Within PET-OMat-S (machine-learned potential), ordered Hg0.5Zn0.5S0.5Se0.5 [Cm] is found to have a Voigt–Reuss–Hill shear modulus of 19.88 GPa, an isotropic Young's modulus in the Voigt–Reuss–Hill (VRH) scheme of 52.88 GPa, a Voigt-Reuss-Hill Poisson ratio ν_VRH of 0.330, a polycrystalline longitudinal sound velocity of 3.549 km s⁻¹, a polycrystalline transverse sound velocity of 1.787 km s⁻¹ and an elastic Debye temperature θD of 203.7 K.
Within SevenNet-l3i5 (machine-learned potential), CoAgTe4 [P2/m] is found to have a cell volume per atom of 25.6 A^3/atom.
Within r2SCAN, In5GaAs2Sb4 [C2] (+3% (001) biaxial strain) is found to have an a-axis length of 14.62 Å, a cell parameter along the b axis of 6.516 Å, a length of lattice vector c of 8.842 Å, a ρ of 5.388 g/cc, a mean NN distance of 2.690 Å and a min. As–1NN distance of 2.552 Å.
Na3Ag3Sb2 [R-3m] (-1% uniaxial strain along [0001]) was studied in PBEsol, where its ΔE vs. the undeformed cell equals 0.342 meV per atom and its uniaxial tensile stress (negative in compression) equals -0.442 GPa.
Within PBEsol, AlB2-type HfB2 [P6/mmm] (-1% uniaxial strain along [1-100]) is found to have a cell volume per atom of 9.7 A^3/atom. Experiment gives unstrained HfB2 (P6/mmm) a volume of 9.90 Å³/atom (diffraction).
Within r2SCAN+rVV10, ordered Mg0.4Zn0.6S0.8Se0.2 [Imm2] is found to have a formation enthalpy of -1.23 eV per atom.
Within mBEEF, TiZnIn2 [P4/mmm] is found to have a calculated band gap of 0.00 eV.
LiSr2NSe [P4/mmm] was studied in PBEsol+D3, where its K0 equals 59 GPa.